Crystal, Symmetry, Case, Theory, Result, experimental value
Mo3ReS8, Pmm2, "Br substituting for S (site 1 of 4), 6.25% Br", PBE+D3(BJ), lattice constant a 3.136 Å; lattice constant b 12.18 Å; lattice constant c 5.460 Å; mean distance from the doped site to its 3 nearest neighbours 2.619 Å; change in volume per atom 1.192 %, -
ordered Ta0.5Nb0.5P, No. 44, "hafnium incorporated on the niobium sublattice (HfNb), -2% equibiaxial strain parallel to (001), a {001} plane of the underlying tetragonal lattice, Hf doping level 20%", DFT-PBE, lattice constant a 3.265 Å; lattice constant b 3.280 Å; lattice constant c 11.79 Å; mean distance from the doped site to its 6 nearest neighbours 2.563 Å; change in volume per atom 1.007 %, -
ordered In0.125Al0.875N, No. 156, "carbon incorporated on the nitrogen sublattice (CN) (site 5 of 8), 12.5% C doping", DFT-PBEsol, lattice constant a 3.158 Å; lattice constant c 20.73 Å; mean distance from the doped site to its 3 nearest neighbours 1.984 Å; change in volume per atom 1.315 %, -
ordered In0.5Al0.5N, No. 156, "germanium incorporated on the aluminum sublattice (GeAl) (site 1 of 3), 1/9 substitution", DFT-PBEsol, lattice constant a 3.315 Å; lattice constant c 16.44 Å; mean distance from the doped site to its 4 nearest neighbours 1.944 Å; change in volume per atom 0.994 %, -
WVSe2Te2, No. 187, "antimony incorporated on the tellurium sublattice (Sb_Te), 1/8 substitution", rVV10, lattice constant a 3.443 Å; lattice constant c 13.79 Å; mean distance from the doped site to its 3 nearest neighbours 2.805 Å; change in volume per atom -0.894 %, -
FeSi-type RuSi, P213, "Fe substituting for Ru, 12.5% Fe", DFT-PBE, lattice constant a 4.705 Å; mean distance from the doped site to its 13 nearest neighbours 2.662 Å; change in volume per atom -1.948 %, -
Co3Pt2Ni2, No. 139, -, DFT-PBE, lattice constant a 2.652 Å; lattice constant c 24.69 Å, -
TaNbN2, Amm2, -, DFT (r2SCAN), lattice constant a 2.947 Å; lattice constant b 5.767 Å; lattice constant c 10.21 Å; density 11.56 g/cm³; mean distance to the nearest neighbour 2.225 Å; mean distance from Nb to its 6 nearest neighbours 2.236 Å, -
HfSnGe2O8, No. 82, "gallium incorporated on the germanium sublattice (GaGe) (site 1 of 2), 1/8 substitution", DFT-PBE, lattice constant a 4.877 Å; lattice constant c 10.80 Å; mean distance from the doped site to its 4 nearest neighbours 1.888 Å; change in volume per atom 0.586 %, -
L12 Fe3Ni, No. 221, -, DFT-PBEsol, lattice constant a 3.480 Å; density 8.917 g/cm³; mean distance to the nearest neighbour 2.460 Å; shortest distance between two atoms 2.460 Å, -
NbWMo, No. 156, "lead incorporated on the niobium sublattice (PbNb), 1/9 substitution", DFT (r2SCAN), lattice constant a 4.534 Å; lattice constant c 2.793 Å; mean distance from the doped site to its 8 nearest neighbours 2.846 Å; change in volume per atom 1.118 %, -
Y2O3, No. 167, -, DFT-PBEsol, lattice constant a 5.754 Å; lattice constant c 14.94 Å; density 5.251 g/cm³; mean distance to the nearest neighbour 2.224 Å; shortest distance between two atoms 2.224 Å, "Y2O3 (cubic, Ia-3): density = 5.03 g/cm³ (theoretical density)"
ScIn2AlO6, No. 146, -, DFT-PBEsol, lattice constant a 5.275 Å; lattice constant c 13.99 Å, -
Ta2WCN2, No. 6, -, DFT-PBEsol, lattice constant a 2.925 Å; lattice constant b 2.856 Å; lattice constant c 7.722 Å; density 15.36 g/cm³; mean distance to the nearest neighbour 2.207 Å; mean distance from W to its 6 nearest neighbours 2.203 Å, -
Ni, -, "(111)-oriented film, ~14 Å thick", DFT (LDA), lattice constant a 2.422 Å; mean distance to the nearest neighbour 2.411 Å; height between the outermost atoms 11.82 Å, -
ordered Hf0.25Zr0.5Ti0.25O2, No. 3, "arsenic incorporated on the oxygen sublattice (AsO) (site 4 of 4), 4.17% As doping", DFT-PBEsol, lattice constant a 5.654 Å; lattice constant b 5.587 Å; lattice constant c 5.869 Å; mean distance from the doped site to its 3 nearest neighbours 2.554 Å; change in volume per atom 1.616 %, -
ordered Ga0.5Al0.5P, No. 6, "zinc incorporated on the aluminum sublattice (ZnAl) (site 3 of 4), 25% Zn doping", DFT-PBEsol, lattice constant a 7.615 Å; lattice constant b 3.833 Å; lattice constant c 11.04 Å; mean distance from the doped site to its 4 nearest neighbours 2.349 Å; change in volume per atom -0.697 %, -
ordered Sn0.5Ge0.5S0.5Te0.5, No. 160, -, r2SCAN+rVV10, lattice constant a 4.123 Å; lattice constant c 21.31 Å, -
HfZrN2, P4/mmm, "Ta substituting for Hf, 1 in 8", DFT-PBE, lattice constant a 3.225 Å; lattice constant c 4.561 Å; mean distance from the doped site to its 6 nearest neighbours 2.290 Å; change in volume per atom -0.573 %, -
half-Heusler LuAuSn, -, -, DFT-PBEsol, lattice constant a 6.558 Å; density 11.56 g/cm³; mean distance to the nearest neighbour 2.840 Å; shortest distance between two atoms 2.840 Å, a = 6.565 Å (X-ray diffraction)
Mg3ZnO4, P3m1, "Ga substituting for Zn, 1 in 4", DFT (r2SCAN), lattice constant a 3.249 Å; lattice constant c 10.44 Å; mean distance from the doped site to its 4 nearest neighbours 1.906 Å; change in volume per atom 0.935 %, -
β-GaAlO3, -, -, DFT-PBEsol, lattice constant a 12.11 Å; lattice constant b 3.000 Å; lattice constant c 5.718 Å; density 4.759 g/cm³; mean distance to the nearest neighbour 1.808 Å; β of the conventional cell 103.5 °, -
In3GaP4, R3m, -, DFT (r2SCAN), lattice constant a 4.096 Å; lattice constant c 40.22 Å, -
rock salt SnSe, No. 225, -, DFT-PBEsol, lattice constant a 5.931 Å; density 6.295 g/cm³; mean distance to the nearest neighbour 2.965 Å; mean distance from Sn to its 6 nearest neighbours 2.965 Å, "a = 6.02 Å (cF8); SnSe (orthorhombic, Pnma): density = 6.18 g/cm³"
alpha-quartz SiO2, -, "gallium incorporated on the silicon sublattice (GaSi), 1/9 substitution", DFT-PBE, lattice constant a 5.085 Å; lattice constant c 5.553 Å; mean distance from the doped site to its 4 nearest neighbours 1.828 Å; change in volume per atom 3.966 %, -
ordered CdSe0.5Te0.5, No. 31, -, DFT (r2SCAN), lattice constant a 4.487 Å; lattice constant b 7.773 Å; lattice constant c 7.331 Å, -
MnFe2Ni9, No. 123, "cobalt incorporated on the nickel sublattice (CoNi) (site 1 of 4), 11.1% Co doping", DFT-PBEsol, lattice constant a 3.500 Å; lattice constant c 10.46 Å; mean distance from the doped site to its 12 nearest neighbours 2.469 Å; change in volume per atom -0.081 %, -
PbMgSeTe, No. 160, "gold incorporated on the magnesium sublattice (AuMg), 25% Au doping", DFT (r2SCAN), lattice constant a 4.250 Å; lattice constant c 21.02 Å; mean distance from the doped site to its 6 nearest neighbours 2.914 Å; change in volume per atom -1.119 %, -
GeSi4, Cm, -, DFT-PBEsol, lattice constant a 6.717 Å; lattice constant b 19.40 Å; lattice constant c 3.885 Å, -
ordered SnS1.5Se0.5, No. 156, "antimony incorporated on the selenium sublattice (SbSe), 1/4 substitution", PBE+D3(BJ), lattice constant a 3.698 Å; lattice constant c 11.96 Å; mean distance from the doped site to its 3 nearest neighbours 2.945 Å; change in volume per atom 0.741 %, -
δ-MoN, No. 186, "oxygen incorporated on the nitrogen sublattice (ON) (site 2 of 2), 1/16 substitution", DFT-PBEsol, lattice constant a 5.670 Å; lattice constant c 5.641 Å; mean distance from the doped site to its 6 nearest neighbours 2.221 Å; change in volume per atom 0.203 %, -
C, No. 69, -, rVV10, lattice constant a 2.471 Å; lattice constant b 4.277 Å; lattice constant c 6.814 Å; density 2.216 g/cm³; mean distance to the nearest neighbour 1.425 Å; mean spacing of the layers 3.407 Å, "a = 2.456, b = 4.254, c = 6.696 Å (diffraction, on the paper's own axes); C (phase not stated): density = 2.25 g/cm³"